Simulation summary

Compound  Symmetry  System  experiment  Theory  Remark  ω_max(Γ) [cm-1]
Al3Cu2Pt  No. 123  -  -  SevenNet-l3i5 (machine-learned potential)  without LO-TO splitting  306
Pb4Se4TeZn  No. 156  -  -  PET-OMAD-S (machine-learned potential)  without LO-TO splitting  239
Co7Ga3  C2/m  -  -  DFT (PBEsol)  without LO-TO splitting  288
CaF6HgRb2  No. 225  -  -  PET-MAD-S 1.6 (machine-learned potential)  without LO-TO splitting  487
carbon dioxide  No. 136  at 1.5 GPa  CO2 (alpha-CO2 (cubic), Pa-3): highest zone-centre phonon 2344 cm⁻¹ (film, 65 K, infrared transmission spectroscopy)  rVV10  without LO-TO splitting  2278
MgRh2Ti2Zn  No. 12  -  -  MACE-MPA-0 (machine-learned potential)  without LO-TO splitting  348
Cd2MgSe4Zn  No. 111  -  -  AM05  without LO-TO splitting  287
In7Ti  No. 225  -  -  HSE06 hybrid DFT  without LO-TO splitting  140